Calculations on YGaCO (space group P63mc) with DFT-PBEsol yield a C13 of 98.81 GPa, a C33 of 254.0 GPa, a C44 of 87.97 GPa, a Poisson's ratio (Voigt–Reuss–Hill average) of 0.249, a speed of sound (longitudinal, polycrystalline) of 7.003 km/s and a shear sound speed (polycrystalline) of 4.048 km/s.

Calculations on WSnSSe3 (space group Pmn21) with r²SCAN+rVV10 yield a mean density of states in a window of roughly ±0.4 eV centred on E_F of 0.346 states/eV per atom.

With r²SCANh, we obtain for BeHg3S2Se2 (space group Fmm2) (-2% biaxial strain in the (001) plane) a cell volume per atom of 23.5 Å³/atom.

With optB86b-vdW, we obtain for ISSc (space group R-3m) a cell volume per atom of 27.2 Å³/atom.

Calculations on Be3Se3TeZn (space group Pm) with PET-OMat-S (machine-learned potential) (remark: without LO-TO splitting) yield a highest Γ-point phonon frequency of 502 cm-1.

Calculations on BiHf2NaO6 (space group Imm2) with r²SCAN+D3(BJ)-ATM yield a cell volume per atom of 13.1 Å³/atom.

Calculations on hafnium triselenide (HfSe3) (space group P21/m) (+1.5% [010] uniaxial strain) with optB88-vdW (remark: doubtful: the smearing may have much effect on the result; without LO-TO splitting) yield a highest Γ-point phonon frequency of 268 cm-1. In the lab, unstrained HfSe3 (type B, P21/m) shows a highest zone-centre phonon of 296 cm⁻¹ (Ag diatomic stretching mode, Raman scattering).

Calculations on ordered Cd0.6Hg0.4S (space group I-4m2) with DFT-HSE06 yield a theoretical VBM–CBM gap of 1.28 eV.

With r²SCAN+rVV10, we obtain for niobium trialuminide (NbAl3) (space group P4/mmm) a mean density of states in a window of roughly ±0.2 eV centred on E_F of 0.419 states/eV per atom and an average Fermi velocity of 5.960 10⁵ m/s.

Calculations on Li2MgS4Sn (space group P2/m) (at the lattice parameters of Li2MgSnSe4) with DFT-PBEsol yield a softest optical mode frequency at q = 0 (negative if unstable) of -71.60 cm-1.

With MS-B86bl, we obtain for RhSn2 (space group I4/mcm) (under biaxial strain of +2% in the (110) plane) a theoretical VBM–CBM gap of 0.00 eV. Experiment gives unstrained RhSn2 (C16, I4/mcm) a band gap of 0 eV (a metal, no gap).

Calculations on AlTa8 (space group I4/mmm) (under biaxial strain of -1% in the (001) plane) with DFT-PBEsol yield a theoretical VBM–CBM gap of 0.00 eV.

Calculations on ordered Sn0.5Ge0.5Se0.5Te0.5 (space group P4mm) (at a pressure of 1.5 GPa) with DFT-r2SCAN (remark: doubtful: the cell's symmetry or starting geometry may have kept it from a lower structure) yield a cell volume per atom of 27.3 Å³/atom.

Calculations on ordered In0.75Ga0.25P (space group Pmm2) with WC yield a heat of formation of -0.23 eV atom⁻¹.

With DFT-PBEsol, we obtain for β-molybdenum digermanide (space group I4/mmm) (+1.6% [001] uniaxial strain) a cell volume per atom of 15.0 Å³/atom. Experimentally, unstrained MoGe2 (Pnma) has a volume of 15.65 Å³/atom (diffraction).

With DFT-PBEsol, we obtain for InIrMgZr (space group F-43m) (-3% [110] uniaxial strain) (remark: without LO-TO splitting) a highest Γ-point phonon frequency of 304 cm-1.

With PBE0, we obtain for At2Cs2ORb2 (space group I4/mmm) a C33 of 16.70 GPa, a C44 of 1.74 GPa and a Poisson's ratio (Voigt–Reuss–Hill average) of 0.305.

Calculations on ordered Cd0.2Zn0.8Se0.4Te0.6 (space group R3m) (+2% [1-100] uniaxial strain) with PET-OMat-S (machine-learned potential) (remark: without LO-TO splitting) yield a highest Γ-point phonon frequency of 211 cm-1.

Calculations on InPd3 (space group Pm-3m) with DFT-PBEsol (remark: without LO-TO splitting) yield a highest Γ-point phonon frequency of 205 cm-1.

Calculations on N3Ta2Ti2 (space group I4/mmm) with DFT-HSE06 yield a bulk modulus of 302 GPa.

With DFT-PBEsol, we obtain for Al5CoPt (space group Cm) (at the lattice parameters of CoNiAl5) a resistivity ρ at 300 K of 14.0 micro-ohm cm.

With N12, we obtain for Cd3Pt (space group C2/m) a mean density of states in a window of roughly ±0.2 eV centred on E_F of 0.346 states/eV per atom and an average Fermi velocity of 9.085 10⁵ m/s.

Calculations on RbKNaRhH6 (space group P3m1) with DFT-HSE06 yield a theoretical VBM–CBM gap of 4.46 eV.

Calculations on Al3B4N7 (space group R3m) with optB88-vdW (remark: doubtful: it includes the strain energy of another functional's geometry) yield a heat of formation of -1.14 eV atom⁻¹.

Calculations on Al2As3In (space group Pmn21) with MGGAC yield an electron band mass of 0.34 m0.

Calculations on Ni4ZnZr (space group F-43m) (at a pressure of 2.5 GPa) with HSE12s yield a cell volume per atom of 12.4 Å³/atom.

Calculations on AlMo (space group Cm) with DFT-HSE06 yield a theoretical VBM–CBM gap of 0.00 eV.

With DFT-r2SCAN, we obtain for Sc6CoNi3Zn2 (space group I4mm) (+0.8% biaxial strain in the (001) plane) an out-of-plane strain normal to (001) of -0.658 %.

Calculations on Ga2Se2Te (space group I41md) (-2% uniaxial strain along [001]) with PET-OMAD-S (machine-learned potential) yield a cell volume per atom of 27.8 Å³/atom. As measured, unstrained Ga2Se2Te (I41md) has a volume of 28.26 Å³/atom (diffraction).

With HISS, we obtain for copper (Cu) a mean density of states in a window of roughly ±0.2 eV centred on E_F of 0.209 states/eV per atom and an average Fermi velocity of 15.56 10⁵ m/s.

Calculations on ordered Mg0.6Hg0.4Te (space group R3m) with N12 yield a hole conductivity effective mass (directional harmonic mean) of 0.144 m0.

With HSE03, we obtain for HfPb2GeO8 (space group Cmmm) a theoretical VBM–CBM gap of 1.72 eV.